Calculated properties

WMoSe$_{4}$ (P$\bar{3}$m1, trigonal), neutral antisite selenium on the molybdenum sublattice, 36-atom cell by r2SCAN+D3(BJ) (remark: doubtful) → net magnetic moment of the simulation cell (spin only) 0.125 μ_B, largest single-site spin moment (m$_{max}$) 0.053 μ_B
beta-Ge3N4 (P63/m) by HSE06@PBE → theoretical maximum gap around the Fermi energy 3.641 eV, theoretical HOMO-LUMO gap 3.641 eV
HfSnS4 (P3m1), P substituting for S (site 3 of 4), 6.25% P by PBE+D3(BJ) → lattice parameter a 3.626 angstrom, c-axis length 11.68 angstrom, mean distance between the dopant and its 3 nearest neighbours 2.619 angstrom, relative change in mean atomic volume -0.275 %
Hf2N2O (C2/m) by r2SCAN meta-GGA → formation energy -2.40 eV per atom
CdHgZnTe$_{3}$ (Imm2, orthorhombic) by MACE-MPA-0 (machine-learned potential) (remark: without LO-TO splitting) → maximum zone-center phonon frequency (no LO-TO splitting) 157 cm-1
α-silver gallate (R$\bar{3}$m, rhombohedral) by PET-MAD-S 1.6 (machine-learned potential) → average volume per atom 12.0 Å3/atom [observed: AgGaO2 (Pna21): volume = 13.59 Å³/atom (293 K, diffraction)]
MnAlGe, (100) film, about 8 Å thick, with Cr for the outermost Mn by DFT (PBEsol) → magnetization M 0.74 Bohr magnetons per atom
GaAlSb$_{2}$ (P3m1, trigonal) by DFT (PBEsol) → lattice parameter a 4.340 angstrom, c-axis length 21.23 angstrom
InSe (indium(II) selenide) (Pnnm, orthorhombic), (001) surface, 12.4 Å film by HSE06@PBE → theoretical minimum direct band gap 1.821 eV [observed: bulk InSe (layered): smallest direct gap = 1.42 eV (optical)]
K$_{5}$AuAsP (P6$_{3}$mc, hexagonal) by revPBE → theoretical electronic band gap 0.41 eV
1T-hafnium(IV) sulfide (P$\bar{3}$m1, trigonal), tellurium incorporated on the sulfur sublattice, 1 in 18 by rev-vdW-DF2 → theoretical maximum gap around the Fermi energy 0.721 eV, theoretical HOMO-LUMO gap 0.721 eV [observed: undoped HfS2 (1T octahedral layered, P-3m1): band gap = 1.96 eV]
KVSe$_{2}$ (C2/c, monoclinic) by DFT (PBEsol) → electronic density of states near the Fermi level (within about 0.2 eV) 0.665 states/eV per atom
C40 niobium digermanide by PET-MAD-S 1.6 (machine-learned potential) → average volume per atom 16.1 Å3/atom
Cu2O (Pn-3m), (111) surface, 12.2 Å film by rigid-ion Morse (force field) → surface formation energy 0.73 J m⁻²
Cs$_{2}$Pb$_{2}$Br$_{3}$Cl$_{3}$ (Fmmm, orthorhombic) by r2SCAN meta-GGA → theoretical density 4.360 g cm⁻³, average nearest-neighbor distance 3.119 angstrom, lattice parameter a 11.32 angstrom, unit-cell edge length b 11.62 angstrom, c-axis length 11.89 angstrom, avg. distance from Br to its 2 NNs 2.972 angstrom
SnGe$_{2}$Si$_{7}$ (Cm, monoclinic), neutral vacant silicon site (site 7 of 7), 30-atom cell, from the pure elements by SevenNet-l3i5 (machine-learned potential) → E$_{f}$ 1.91 eV
Na$_{2}$Ag$_{2}$Sb$_{4}$Se$_{7}$S (Cm, monoclinic) by BLYP (remark: doubtful: it includes the strain energy of another functional's geometry) → formation energy -0.33 eV per atom
alpha-quartz SiO2 (P3221), (0001) surface, 9.1 Å film by r2SCAN meta-GGA → average nearest-neighbor distance 1.584 angstrom, slab thickness d between the centres of the outermost atoms 8.208 angstrom, shortest interatomic distance 1.513 angstrom
ScInN$_{2}$, film, in (11$\bar{2}$0) orientation,, about 8 Å thick ({110} on the underlying cubic axes), with P for the outermost N by DFT (PBEsol) → electronic density of states near the Fermi level (within about 0.2 eV) 0.350 states/eV per atom
ZrCoBi (F-43m), (110) surface, 4.4 Å film by PET-OMat-S (machine-learned potential) → surface formation energy 1.24 J m⁻²
wurtzite cuprous hydride, (10$\bar{1}$0) surface, 12.2 Å film by PBE+D3 (remark: doubtful: it includes the strain energy of another functional's geometry) → surface formation energy 1.06 J m⁻²
HfSnSi$_{2}$O$_{8}$ (I$\bar{4}$m2, tetragonal) by DFT (PBEsol) → bulk modulus 217 GPa
MgCdSSe (P3m1, trigonal), (11$\bar{2}$0) surface, 6.3 Å film by DFT (PBE) → electron affinity (EA) 3.70 eV
CrNbS$_{4}$ (P$\bar{6}$m2, hexagonal) by optB88-vdW (remark: doubtful: a missing or small moment may come from starting with too little spin, or none) → electronic density of states near the Fermi level (within about 0.4 eV) 0.511 states/eV per atom